Computed values

Compound, Symmetry, System, measured, Functional, Remark, Result
spinel cobalt(II) chromite, Fd3̄m, "neutral antisite chromium on the cobalt sublattice, supercell size: 28 atoms", -, r²SCAN, -, net spin moment of the cell 37 μB; largest spin moment on one atom 3.506 μB
rhombohedral AlGa₄P₄As, R3m, -, -, GGA-PBEsol, -, volume 20.7 Å³ per atom
ZnSiN2, R3m, "Al substituting for Si, 1 in 7", -, GGA-PBEsol, -, lattice constant a 3.056 Å; lattice constant c 15.52 Å; mean distance from the doped site to its nearest neighbour 1.795 Å; change in volume per atom 0.386 %
Co2GeSi, P21, "(001) surface, 17.8 Å film", -, DFT-LDA, -, mean distance to the nearest neighbour 2.282 Å; distance between the film's outermost nuclei 17.15 Å; shortest distance between two atoms 2.183 Å
orthorhombic RhIr, Pmmm, -, -, GGA-PBE, -, volume 14.3 Å³ per atom
Pb4SSe2Te, -, sheet, -, GGA-PBE, doubtful, electron affinity 3.27 eV
LiTlGe, P63mc, -, -, MACE-MPA-0 (machine-learned potential), -, lowest optical phonon at the zone centre (negative if imaginary) 26.43 cm⁻¹
zinc blende cadmium(II) sulfide (110), -, slab thickness = 16.7 Å, CdS (P63mc): electron affinity 4.5 eV (n-type), PW91, -, electron affinity 4.67 eV
baddeleyite-type TiO2, P21/c, -, -, GGA-PBE, -, shortest distance between two atoms 1.875 Å
Al2AsP, P-4m2, "neutral Al-on-As antisite, 32-atom cell", -, GGA-PBE, -, mean outward shift of the defect site's first shell of neighbours 0.091 Å; largest shift of a host atom 0.170 Å
monoclinic Al₃PAs₂, Cc, -, -, PET-MAD-S 1.6 (machine-learned potential), -, energy of formation -0.65 eV per atom
orthorhombic PbSn₂S₂Se, Cmcm, -, -, GGA-PBEsol, -, mean distance from Sn to its 6 nearest neighbours 2.922 Å
orthorhombic SiGe, Pmma, "neutral interstitial copper, 32-atom supercell, Si-rich conditions", -, AM05, doubtful: it includes the strain energy of another functional's geometry, defect formation energy 1.80 eV
hexagonal ZnPbSSe (101̄0), P6₃mc, slab thickness = 6.8 Å, -, r²SCAN, -, calculated smallest direct gap 2.473 eV
tetragonal SnMg₂SiN₄, I4̄, "antimony at the silicon position, 1-in-4 doping, with +3% equibiaxial strain parallel to (001)", -, GGA-PBEsol, -, calculated widest gap near the Fermi level 1.507 eV; calculated gap between filled and empty levels 0.000 eV
diamond-cubic Ge, Fd-3m, -, "volume 22.64 Å³/atom (298 K, diffraction)", GFN1-xTB (tight binding), -, volume 24.4 Å³ per atom